Calculated properties

When orthorhombic GaYBa₂Te₅ (space group Cmc2₁, No. 36) (geometry: r2SCAN-rVV10) is calculated with r2SCANh, the computed E_gap is 1.2 eV. As measured, it has a band gap of 1.08 eV (powder, diffuse reflectance).

When forsterite (Mg₂SiO₄) is calculated with MS2, the elastic stiffness constant C33 is 334 GPa, the elastic stiffness constant C44 is 82.4 GPa and the elastic stiffness constant C66 is 69.3 GPa.

We ran LAK on paraelectric SbSI (space group Pnma, No. 62) and found that its unit cell dimension a is 9.085 Å, its b lattice parameter is 4.189 Å and its c lattice constant is 10.596 Å. In experiments on it, a = 8.49, b = 4.16, c = 10.1 Å (diffraction, on the paper's own axes).

When C16 NiZr₂ is calculated with r2SCAN-L, the E_f is -0.3 eV/atom. As measured, it has a formation enthalpy of -112 kJ/mol (powder, calorimetry).

When orthorhombic HgCs₂Cl₄ (space group Pnma, No. 62) is calculated with rVV10, the atomic volume is 35 Å^3/atom. When HgCs2Cl4 (Pnma) is measured, the volume is 35.14 Å³/atom (diffraction).

When hcp Sc is calculated with rev-vdW-DF2, the magnetic moment is 0.0 μB/atom.

When triclinic Mo₂Ag₂O₇ (space group P1̄, No. 2) is calculated with PBE+D3, the E_f is -1.4 eV/atom.

When orthorhombic MgCs₂Ge₃Se₈ (space group P2₁2₁2₁, No. 19) is calculated with B3LYP (remark: it relaxed far from the starting structure), the E_f is -0.9 eV/atom.

We ran r2SCAN+D4 on NiSO4 (space group Cmcm) and found that its unit cell dimension a is 5.158 Å, its b lattice parameter is 7.813 Å and its c lattice constant is 6.251 Å. In the lab, NiSO4 (Cmcm) shows a = 5.155, b = 7.842, c = 6.338 Å (diffraction, on the paper's own axes).

We ran r2SCAN0 on trigonal HfCs₂F₆ (space group P3̄m1, No. 164) and found that its E_f is -3.8 eV/atom.

When orthorhombic La₂S₃ (space group Pnma, No. 62) is calculated with HSEsol, the E_f is -2.5 eV/atom. In experiments on La2S3 (Pnma), the formation enthalpy is -1184.1 kJ/mol (rhomb, 298 K).

We ran GGA-PBE on orthorhombic ZnHo₂BaO₅ (space group Pnma, No. 62) and found that its unit cell dimension a is 12.367 Å, its b lattice parameter is 5.726 Å and its c lattice constant is 7.108 Å. Experiment gives it a = 12.348, b = 5.715, c = 7.074 Å (diffraction, on the paper's own axes).

We ran DD-r2SCANH with spin-orbit coupling on Al₃Sc₂Y₃O₁₂ garnet (structure from r2SCAN relaxation) and found that its computed minimum direct band gap is 7.44 eV. Measurements on it find a band gap of 6.0 eV (garnet, 298 K).

When CeNiC2 (space group Amm2) is calculated with RPBE, the E_f is -0.2 eV/atom.

We ran LAK on tetragonal Au₂Ti (space group I4/mmm, No. 139) (remark: in its own antiferromagnetic order) and found that its magnetic moment is 0.0 μB/atom.

We ran HISS on monoclinic Hg₃Tl₂Se₄ (space group C2/c, No. 15) (geometry: r2SCAN-rVV10) and found that its computed E_gap is 2.1 eV. Measurements on it find an optical gap of 1.57 eV (at an unstated temperature).

When scheelite-type WPbO₄ (structure from r2SCAN relaxation) is calculated with an optimally tuned hybrid with spin-orbit coupling, the computed minimum direct band gap is 4.80 eV. Measurements on it find a band gap of 3.9 eV (scheelite).

We ran PBE+D3 on KCu4AsS4 (space group P21) and found that its atomic volume is 19 Å^3/atom. In the lab, it shows a volume of 19.65 Å³/atom (293 K, diffraction).

We ran r²SCAN on rocksalt EuO and found that its unit cell dimension a is 5.052 Å. In the lab, it shows a = 5.127 Å (10 K).

We ran B3LYP on chalcopyrite FeCuS₂ and found that its atomic volume is 19 Å^3/atom. When FeCuS2 (I-42d) is measured, the volume is 18.22 Å³/atom (diffraction).

We ran BEEF-vdW, with its ensemble's spread on monoclinic ErCl₃ (space group C2/m, No. 12) and found that its E_f is -2.5 eV/atom. In the lab, it shows a formation enthalpy of -970 kJ/mol, or -2.51 eV/atom (298 K).

When orthorhombic ZnTm₂BaO₅ (space group Pnma, No. 62) is calculated with r2SCANh, the optical dielectric constant is 3.98.

When tetragonal Pb₂RbBr₅ (space group I4/mcm, No. 140) is calculated with HSEsol, the E_f is -1.2 eV/atom.

When Rb2AgVS4 (space group Fddd) is calculated with r²SCAN, the atomic volume is 29 Å^3/atom. In the lab, Rb2AgVS4 (Fddd) shows a volume of 28.16 Å³/atom (diffraction).

We ran HSE06+D3 on triclinic NbI₅ (space group P1̄, No. 2) and found that its atomic volume is 36 Å^3/atom. Experiment gives NbI5 (P-1) a volume of 37.95 Å³/atom (diffraction).

We ran vdW-DF-cx on orthorhombic Re₂O₇ (space group P2₁2₁2₁, No. 19) and found that its computed E_gap is 2.8 eV.

We ran revPBE on rocksalt NaCl (space group Fm3̄m, No. 225) and found that its E_f is -1.8 eV/atom. As measured, it has a formation enthalpy of -2.1307 eV/atom (halite, 298 K).

When cubic Be₂C (space group Fm3̄m, No. 225) is calculated with HSE, the atomic volume is 7 Å^3/atom. As measured, it has a volume of 6.77 Å³/atom (diffraction).

We ran optB86b-vdW on CoCO3 (space group R-3c) and found that its atomic volume is 9 Å^3/atom. Experimentally, it has a volume of 9.37 Å³/atom (diffraction).

We ran DFT-LDA on tetragonal Cu₂CeSi₂ (space group I4/mmm, No. 139) and found that its unit cell dimension a is 4.005 Å and its c lattice constant is 9.596 Å. Experiment gives it a = 4.1, c = 9.94 Å (ThCr2Si2 type).

We ran vdW-DF3-opt2 on hexagonal ReB₂ and found that its speed of sound for longitudinal waves is 7.50 km/s, its transverse acoustic velocity is 4.67 km/s and its Debye temperature θD is 729 K. In the lab, ReB2 (P63/mmc) shows a Debye temperature of 738 K (polycrystal, 300 K, from elastic constants, resonant ultrasound spectroscopy).

When hexagonal TiBaSi₃O₉ (space group P6̄c2, No. 188) is calculated with r2SCAN+D4, the computed E_gap is 3.7 eV.